{"formula": "monoclinic Ag2CdSiS2Se2", "sg": "C2, no. 5", "case": "[010] axis strained by +1.6%, remaining dimensions unchanged", "xc": "B3LYP", "calculated minimum direct band gap [eV]": 2.090}
{"formula": "trigonal ordered In0.25Ga0.375Al0.375As", "sg": "P3m1, no. 156", "xc": "DFT-HSE06", "calculated band gap [eV]": 1.16}
{"formula": "cubic Hf4NiPd7Sn4", "sg": "P-43m, no. 215", "xc": "DFT-r2SCAN", "ΔEf [eV per atom]": -0.67}
{"formula": "monoclinic AgTaO3", "sg": "C2/m, no. 12", "case": "1.5 GPa", "xc": "SCAN", "electron effective mass m* [m0]": 0.52}
{"formula": "rhombohedral LiLa2FeO6", "sg": "R-3, no. 148", "case": "-1% isotropic strain within the (11-20) plane", "xc": "DFT-PBEsol", "remark": "not the ground state", "largest local spin magnetic moment μ_spin [Bohr magnetons]": 2.219, "strain-induced change in total energy [meV/atom]": 1.642, "average of the two in-plane principal stresses (tension taken as positive) [GPa]": -2.502}
{"formula": "Zr3TiC2Ga2", "sg": "P3m1", "case": "on the lattice of Zr3TiC2Sn2", "xc": "SOGGA11", "calculated band gap [eV]": 0.00}
{"formula": "monoclinic Al3P2As", "sg": "C2/m, no. 12", "case": "ordered, space group C2/m", "xc": "DFT-PBEsol", "calculated band gap [eV]": 0.00}
{"formula": "VSiO2", "sg": "R-3m", "xc": "DFT-PBEsol", "ΔEf [eV per atom]": -1.84}
{"formula": "Fe7Pb7F34", "sg": "C2/m", "xc": "LDA+U", "remark": "not the ground state", "atomic volume [Å³/atom]": 13.0, "lab value": "volume 14.24 Å³/atom (diffraction)"}
{"formula": "trigonal CsGeO6Cl", "sg": "P312, no. 149", "xc": "optB88-vdW", "remark": "doubtful", "harmonic mean of the directional hole effective masses [m0]": 5.865}
{"formula": "tetragonal MnCo2Ni9", "sg": "P4/mmm, no. 123", "xc": "DFT-PBEsol", "B0 [GPa]": 221}
{"formula": "monoclinic CoAgNi4Al8", "sg": "P2/m, no. 10", "xc": "MACE-MPA-0 (machine-learned potential)", "ΔEf [eV per atom]": -0.48}
{"formula": "orthorhombic Ag2FeSnS4", "sg": "Fmm2, no. 42", "case": "+1% isotropic strain within the (001) plane", "xc": "SevenNet-0 (machine-learned potential)", "strain-induced change in total energy [meV/atom]": 0.636, "average of the two in-plane principal stresses (tension taken as positive) [GPa]": 0.435}
{"formula": "rhombohedral PuAl3", "sg": "R-3m, no. 166", "case": "+2.4% strain applied along the [11-20] axis", "xc": "MACE-MPA-0 (machine-learned potential)", "remark": "not the ground state", "strain-induced change in total energy [meV/atom]": 3.310, "uniaxial tensile stress (negative in compression) [GPa]": 2.194}
{"formula": "rhombohedral BaNiCu2", "sg": "R3m, no. 160", "xc": "DFT-HSE06", "density of electronic states g(E) within roughly 0.2 eV on either side of the Fermi level [states/eV per atom]": 0.376, "⟨vF⟩ [10⁵ m/s]": 6.941}
{"formula": "orthorhombic HfRhSn", "sg": "Pnma, no. 62", "xc": "DFT-PBEsol", "density of electronic states g(E) within roughly 0.4 eV on either side of the Fermi level [states/eV per atom]": 0.564, "modulus of rigidity (Hill average) [GPa]": 50.86, "VRH-averaged elastic modulus E [GPa]": 136.0, "Hill-averaged Poisson ratio": 0.337, "longitudinal acoustic velocity (polycrystalline average) [km s⁻¹]": 4.185, "polycrystalline transverse sound velocity [km s⁻¹]": 2.073}
{"formula": "paraelectric LiTaO3", "case": "[0001], [1-100] shear strain component = +6.75%", "xc": "evGW0@r²SCAN", "calculated band gap [eV]": 4.80, "lab value": "unstrained LiTaO3 (R3c): band gap 4.7 eV"}
{"formula": "BaSnO3", "sg": "P4/mmm", "case": "on the lattice of BaTiO3", "xc": "MS2", "remark": "doubtful", "harmonic mean of the directional hole effective masses [m0]": 0.939}
{"formula": "monoclinic K2CP2", "sg": "C2/m, no. 12", "xc": "MACE-MPA-0 (machine-learned potential)", "ΔEf [eV per atom]": -0.12}
{"formula": "rhombohedral La8P3NS3", "sg": "R-3m, no. 166", "xc": "PET-OMat-S (machine-learned potential)", "modulus of rigidity (Hill average) [GPa]": 43.31, "VRH-averaged elastic modulus E [GPa]": 107.4, "single-crystal elastic constant C11 [GPa]": 123.9, "single-crystal elastic constant C12 [GPa]": 31.92, "single-crystal elastic constant C13 [GPa]": 48.39, "single-crystal elastic constant C33 [GPa]": 112.7}
{"formula": "tetragonal PbCd4Se5", "sg": "I4/mmm, no. 139", "xc": "PET-MAD-S 1.6 (machine-learned potential)", "B0 [GPa]": 58}
{"formula": "monoclinic Mo2Ru7Co3", "sg": "Pm, no. 6", "xc": "DFT-r2SCAN", "magnetic moment [μB per atom]": 0.26}
{"formula": "BaCu2O2", "sg": "I41/amd", "case": "-3% biaxial strain in the (110) plane", "xc": "HSEsol", "calculated minimum direct band gap [eV]": 2.288}
{"formula": "tetragonal Ag2CuSnSe4", "sg": "I-4, no. 82", "xc": "DFT-r2SCAN", "a [angstrom]": 5.957, "unit-cell edge length c [angstrom]": 11.48, "mass density [g/cm3]": 5.821, "average nearest-neighbour interatomic distance [angstrom]": 2.470}
{"formula": "trigonal Ta2ReS4Se2", "sg": "P3m1, no. 156", "xc": "DFT (LDA)", "magnetic moment [μB per atom]": 0.03}
{"formula": "orthorhombic InSb", "sg": "Cmcm, no. 63", "case": "+2% isotropic strain within the (100) plane", "xc": "WC", "density of electronic states g(E) within roughly 0.4 eV on either side of the Fermi level [states/eV per atom]": 0.429}
{"formula": "tetragonal YLuAl2O6", "sg": "P4/mmm, no. 123", "xc": "DFT-PBEsol", "lowest q = 0 optical phonon frequency ν_opt (minus sign if imaginary) [1/cm]": -264.5, "average high-frequency dielectric constant": 4.694, "mean long-wavelength refractive index": 2.167, "birefringence Δn (ne − no)": 0.001}
{"formula": "monoclinic ordered MgZnSi0.5Ge0.5O4", "sg": "Cm, no. 8", "xc": "PET-OMat-S+D3(BJ) (machine-learned potential)", "atomic volume [Å³/atom]": 11.6}
{"formula": "monoclinic BiSeI", "sg": "P2_1/m, no. 11", "xc": "r²SCAN+D3(BJ)", "harmonic mean of the directional hole effective masses [m0]": 2.650}
{"formula": "triclinic C10H8Br2F2N2Pt", "sg": "P-1, no. 2", "case": "0.5 GPa", "xc": "rVV10", "atomic volume [Å³/atom]": 11.8}
{"formula": "rhombohedral MgGa2SiO6", "sg": "R3, no. 146", "xc": "rSCAN", "remark": "doubtful: it includes the strain energy of another functional's geometry", "ΔEf [eV per atom]": -2.55}
{"formula": "Co3Pd", "sg": "P63/mmc", "case": "spins ferromagnetic", "xc": "DFT-PBEsol", "density of electronic states g(E) within roughly 0.2 eV on either side of the Fermi level [states/eV per atom]": 0.625, "spin polarisation of the electronic states near the Fermi level [%]": -53.66, "largest local spin magnetic moment μ_spin [Bohr magnetons]": 1.865}